Computed values

[revPBE+D3] iodargyrite (AgI): volume = 34.0 Å³/atom; vs measured: volume 34.03 Å³/atom (diffraction)
[r²SCANh] Sr₂SnSe₅ (No. 18): volume = 27.6 Å³/atom; vs measured: volume 26.99 Å³/atom (293 K, diffraction)
[LAK] olivine-type Mg₂GeSe₄: volume = 24.5 Å³/atom
[HSEsol] LuCd₄O(BO₃)₃ (No. 8): volume = 11.4 Å³/atom; vs measured: volume 11.77 Å³/atom (293 K, diffraction)
[r²SCAN0] orthorhombic ZnSiN2 (Pna21): volume = 10.2 Å³/atom
[r²SCAN+D3] CoP (No. 62): volume = 11.1 Å³/atom; vs measured: volume 11.66 Å³/atom (diffraction)
[HSE] chalcopyrite MgSiP2 (I-42d): volume = 20.7 Å³/atom; vs measured: volume 20.65 Å³/atom (diffraction)
[vdW-DF2] KAsSe₂ (No. 9): volume = 34.1 Å³/atom; vs measured: KAsSe2 (P1): volume 30.79 Å³/atom (diffraction)
[vdW-DF2] NbSe3 (P21/m): volume = 24.8 Å³/atom; vs measured: volume 21.39 Å³/atom (diffraction)
[PBE0] beta-Mo₂N: volume = 11.7 Å³/atom; vs measured: volume 11.76 Å³/atom (diffraction)
[LAK] NaCaB5O6(OH)6·5H2O (P-1): volume = 8.4 Å³/atom; vs measured: volume 8.61 Å³/atom (diffraction)
[optB86b-vdW] EuMnO3 (Pnma): volume = 11.1 Å³/atom; vs measured: volume 11.67 Å³/atom (diffraction)
[BEEF-vdW] In(OH)₃ (No. 148): volume = 9.7 Å³/atom
[r²SCANh] BeAl₆O₁₀ (No. 14): volume = 8.6 Å³/atom
[OFR2] zinc blende AlAs: volume = 22.7 Å³/atom; vs measured: volume 22.67 Å³/atom (diffraction)
[optB88-vdW] magnetite (Fe3O4) (Fd-3m): volume = 10.4 Å³/atom; vs measured: volume 10.58 Å³/atom (293 K, diffraction)
[vdW-DF3-opt2] orthorhombic LaInO3 (Pnma): volume = 14.1 Å³/atom; vs measured: volume 13.97 Å³/atom (295 K, diffraction)
[vdW-DF3-opt2] zinc blende AlP: volume = 20.6 Å³/atom
[MACE-MPA-0 (a learned potential that was trained on PBE), at its own relaxed structure and not DFT's] Cr5Si3 (I4/mcm): volume = 11.7 Å³/atom; vs measured: volume 12.18 Å³/atom (diffraction)
[GGA-PBEsol] LaCuOTe (No. 129): volume = 19.6 Å³/atom
[r²SCAN+rVV10] hambergite (Be₂(BO₃)(OH)): volume = 8.1 Å³/atom; vs measured: volume 8.25 Å³/atom (diffraction)
[r²SCAN] rock salt KH: volume = 22.6 Å³/atom; vs measured: volume 23.15 Å³/atom (diffraction)
[PET-OMat (a learned potential that was trained on PBE), at its own relaxed structure and not DFT's] antifluorite Li₂Se: volume = 18.0 Å³/atom; vs measured: volume 18.05 Å³/atom (diffraction)
[revPBE+D3] cubic SrF2 (Fm-3m): volume = 16.8 Å³/atom; vs measured: volume 15.54 Å³/atom (diffraction)
[r²SCAN] Er₃Al₅O₁₂ (No. 230): volume = 10.6 Å³/atom; vs measured: volume 10.72 Å³/atom (102 K, diffraction)
[HSE] tolbachite (CuCl2) (C2/m): volume = 26.7 Å³/atom; vs measured: volume 21.92 Å³/atom (diffraction)
[revPBE+D3] L21 Pd₂TiIn: volume = 15.9 Å³/atom
[BEEF-vdW] wurtzite-derived Zn₂PN₃: volume = 10.8 Å³/atom
[rev-vdW-DF2] L12 CrPt₃ (No. 221): volume = 14.8 Å³/atom; vs measured: volume 14.52 Å³/atom (diffraction)
[rVV10] Na₃VB₆O₁₃ (No. 19): volume = 10.7 Å³/atom; vs measured: volume 10.77 Å³/atom (273 K, diffraction)
[LAK] Cd3As2 (I41/acd): volume = 27.7 Å³/atom; vs measured: volume 25.36 Å³/atom (100 K, diffraction)
[GGA-PBEsol] B20 MnSi: volume = 11.2 Å³/atom; vs measured: volume 11.82 Å³/atom (diffraction)